According to vdW-DF-cx, cubic MoRu (#221) (remark: doubtful) has an average volume per atom of 14.8 Å^3/atom. According to PET-OMAD-S (machine-learned potential), monoclinic Sn5SbAs6 (#8) (under biaxial strain of -0.5% in the (100) plane) has an average volume per atom of 24.5 Å^3/atom. At the DFT-PBE level, orthorhombic Mn3InSn (#62) shows an average volume per atom of 17.2 Å^3/atom. According to DFT (LDA), monoclinic TiSnSe4 (#10) has an average volume per atom of 22.7 Å^3/atom. At the SevenNet-l3i5 (machine-learned potential) level, trigonal V4CN3 (#156) shows an average volume per atom of 11.0 Å^3/atom. According to DFT (LDA), rhombohedral Ga2TeS (#166) has an average volume per atom of 20.8 Å^3/atom. According to DFT-PBEsol, tetragonal Hf2ZrO6 (#139) (P = 4 GPa) has an average volume per atom of 10.5 Å^3/atom. At the SevenNet-0 (machine-learned potential) level, trigonal MgHg7O8 (#156) shows an average volume per atom of 17.6 Å^3/atom. According to TPSS, SrCaTi2O6 (I-42m) has an average volume per atom of 11.7 Å^3/atom. At the DFT (r2SCAN) level, tetragonal Pb2ZrTiO6 (#123) shows an average volume per atom of 13.2 Å^3/atom. According to WC, BaTiSe3 (Amm2) has an average volume per atom of 25.3 Å^3/atom. According to MACE-MPA-0 (machine-learned potential), Au2CdSiSe4 (I-4) has an average volume per atom of 26.2 Å^3/atom. At the DFT-PBE level, orthorhombic CoPtGe3 (#62) shows an average volume per atom of 16.1 Å^3/atom. According to PET-OMat-S (machine-learned potential), GaAlNP (P3m1) (-1.2% uniaxial strain along [11-20]) has an average volume per atom of 15.8 Å^3/atom. According to PET-MAD-S 1.6 (machine-learned potential), monoclinic Sc3AlN4 (#11) has an average volume per atom of 10.5 Å^3/atom. According to MACE-MPA-0 (machine-learned potential), Ru2GeSi (P21) (+4.5% uniaxial strain along [100]) has an average volume per atom of 14.2 Å^3/atom. According to PET-OMat-S (machine-learned potential), orthorhombic TiNbCo4Al2 (#25) (uniaxially strained by -1% along [001]) has an average volume per atom of 13.0 Å^3/atom. According to DFT-PBE, rutile-type WO2 has an average volume per atom of 11.2 Å^3/atom. As measured, WO2 (P21/c) has a volume of 11.09 Å³/atom (diffraction). According to DFT (r2SCAN), rhombohedral LaAlO3 has an average volume per atom of 10.9 Å^3/atom. As measured, it has a volume of 11.05 Å³/atom (diffraction). According to DFT-PBEsol, YSc3GaN5 (Cm) has an average volume per atom of 11.6 Å^3/atom. According to DFT (LDA), trigonal PtOSe (#156) has an average volume per atom of 14.2 Å^3/atom. According to DFT-PBE, monoclinic Si2GeP4 (#11) (uniaxially strained by +1.5% along [001]) has an average volume per atom of 22.8 Å^3/atom. According to PET-OMat-S+D3(BJ) (machine-learned potential), monoclinic W4Se7Te (#8) (under biaxial strain of +1.2% in the (100) plane) has an average volume per atom of 21.0 Å^3/atom. At the MACE-MPA-0+D3(BJ) (machine-learned potential) level, rhombohedral MgZn4S5 (#160) shows an average volume per atom of 20.1 Å^3/atom.